First-principles data

compound; symmetry; system; measured; theory; remark; result
PbHg2F6; P321; -; -; G₀W₀@r²SCAN; -; "G0W0-corrected r2SCAN minimum direct band gap 4.78 eV; r2SCAN-based G0W0 direct–fundamental gap difference 1.05 eV"
YScF6 (yttrium scandium fluoride); P21/m; -; -; r2SCAN meta-GGA; -; calculated E_g (direct) 6.55 eV
Mn3Cu3Ge2 (manganese copper germanide); P-6m2; -; -; r2SCAN meta-GGA; -; "ρ_calc 7.92 g/cm³; formation energy with respect to competing phases 79 meV/atom; E_coh 3.68 eV atom⁻¹; total DOS at the Fermi energy 0.36 per eV per atom"
Rh4SbTe3; P63/mmc; -; -; r2SCAN meta-GGA; -; net spin moment 0.00 μ_B/atom
InVF6 (indium vanadium fluoride); R-3; -; -; r2SCAN meta-GGA; the magnetic order is undecided; "site magnetic moment (max.) 1.54 Bohr magnetons; magnetic polarization J 0.22 T; min(E_non-FM) − E_FM 0.0 meV per magnetic atom"
KMgMnF6 (potassium magnesium manganese fluoride); Cccm; -; -; r²SCAN+U; -; net spin moment 0.00 μ_B/atom
GaHf3N5 (gallium hafnium nitride); I-4m2; -; -; r2SCAN meta-GGA; -; formation enthalpy -1.40 eV atom⁻¹
GeV2Se5; P21/m; -; -; r²SCAN+rVV10; -; cell volume per atom 22.3 Å³ per atom
Rb3PbO (rubidium lead oxide); R-3m; -; -; r²SCAN+rVV10; -; "ρ_calc 5.05 g/cm³; formation energy with respect to competing phases 96 meV/atom; E_coh 2.40 eV atom⁻¹; total DOS at the Fermi energy 0.05 per eV per atom"
Sr6CaTa4V2O21; C2; -; -; r2SCAN meta-GGA; -; "rigidity modulus 73 GPa; Young's modulus E 186 GPa"
MnTe; P4/nmm; -; MnTe (P63/mmc): band gap = 1.27 eV; HSE06 hybrid DFT; -; calculated energy band gap 2.12 eV
Ru3P4 (ruthenium phosphide); I4122; -; -; r²SCAN+rVV10; -; net spin moment 0.00 μ_B/atom
copper oxysulfate (Cu2O(SO4)); Fddd; -; -; r²SCAN+U; -; formation energy with respect to competing phases 41 meV/atom
CuHgPCl; C2/m; -; -; r²SCAN+rVV10; -; cell volume per atom 20.6 Å³ per atom
Nb-V-Mn compound NbVMn6; P4/mmm; (001)-oriented surface; -; r2SCAN meta-GGA; -; γ_surf 1.87 J/m²
Fe2CrVO6 (iron chromium vanadium oxide); R3; -; -; r²SCAN+U; -; "site magnetic moment (max.) 3.89 Bohr magnetons; magnetic polarization J 0.58 T; min(E_non-FM) − E_FM -157 meV per magnetic atom"
Mn2RhTe6 (manganese rhodium telluride); P-31m; -; -; r²SCAN+rVV10; -; net spin moment 0.00 μ_B/atom
TiTaFe6; R-3m; -; -; r2SCAN meta-GGA; -; cell volume per atom 13.2 Å³ per atom
nickel trifluoride (NiF3); C2/c; -; -; r²SCAN+U; -; "site magnetic moment (max.) 1.00 Bohr magnetons; magnetic polarization J 0.27 T; absolute value of the spin polarization at E_F 100 %"
MoMn7As6; C2/m; -; -; r²SCAN+rVV10; -; cell volume per atom 16.4 Å³ per atom
SnOS; Pnma; -; SnOS (phase not stated): density = 5.31 g/cm³ (experimental, not X-ray); r²SCAN+rVV10; -; "ρ_calc 4.93 g/cm³; E_coh 4.20 eV atom⁻¹"
Ta20Os7Au3; Amm2; -; -; r2SCAN meta-GGA; -; cell volume per atom 16.9 Å³ per atom
Tl2BaGeTe4; I-42m; -; -; AFQMC on the volume (with the RPA's size correction); -; "AFQMC atomic volume 34.64 Å³ per atom; auxiliary-field quantum Monte Carlo correction to the volume -2.8 %; bulk modulus K calculated with AFQMC 21 GPa"
ZnMn2SiS5; Pmn21; -; -; r²SCAN+rVV10; -; cell volume per atom 19.9 Å³ per atom